Calculated properties

Crystal & Symmetry & Case & Method & Calculated energy band gap [eV] & experiment \\
\hline
Ni$_2$CaAs$_2$ & I4/mmm & (100) facet, 4.1 Å thick film & PW91 & 0.00 & bulk Ni2CaAs2 (I4/mmm): band gap = 0 eV (a metal, no gap) \\
GaP (gallium phosphide) & - & - & PBEsol & 1.52 & band gap = 2.26 eV (zinc blende, indirect) \\
HfTiO$_4$ (hafnium titanate) & Pc & - & PBEsol & 2.45 & HfTiO4 (orthorhombic, Pbcn): optical gap = 3.42 eV (film, as deposited, indirect allowed transition, XPS Hf:Ti 0.48:0.52, optical absorption) \\
AgNa$_2$Sb & Cmcm & - & HSE06@PBE & 1.07 & - \\
HgCdSeTe & P3m1 & (11$\bar{2}$0) facet, 9.1 Å thick film & PBE0+D4 & 2.37 & - \\
SnPt$_2$Li & P6$_3$/mmc & - & PBE & 0.00 & - \\
WS$_2$ (tungsten disulfide) & Cm & - & HSE06@PBE & 1.38 & WS2 (P63/mmc): band gap = 1.32 eV (indirect, bulk) \\
PdCoGeSi & P2$_1$ & (100) facet, 9.4 Å thick film & PBE & 0.00 & - \\
Mo$_3$W$_2$Ta$_2$ & C2/m & - & LDA & 0.00 & - \\
tetragonal rutile tin dioxide & - & (100) facet, 4.8 Å thick film & HSE06@PBE & 3.26 & bulk SnO2 (rutile, P42/mnm): band gap = 3.5 eV \\
β-GaS & P63/mmc & sheet, 2 layers & HSE06@PBE & 2.80 & GaS (2H hexagonal, P63/mmc): band gap = 2.7 eV (few layers, 5 layers, spectroscopic imaging ellipsometry) \\
Zn$_3$MgO$_4$ & Cm & (010) facet, 4.9 Å thick film & HSE06@PBE & 3.64 & Zn3MgO4 (alloy, P63mc): band gap = 3.83 eV (film, optical absorption) \\
Ag (silver) & - & thin (001)-oriented layer, ca. 8 Å thick, outermost silver exchanged for palladium & LDA & 0.00 & - \\
Zn3SSe2 & P63mc & (10-10) surface, 6.9 Å film & HSEsol & 2.86 & - \\
TiO2 & P3121 & - & HSE06 & 4.87 & TiO2 (phase not stated): band gap = 3.05 eV (above 800 K) \\
SnCoAg$_2$ & P4/nmm & (100) facet, 4.1 Å thick film & PBEsol & 0.00 & - \\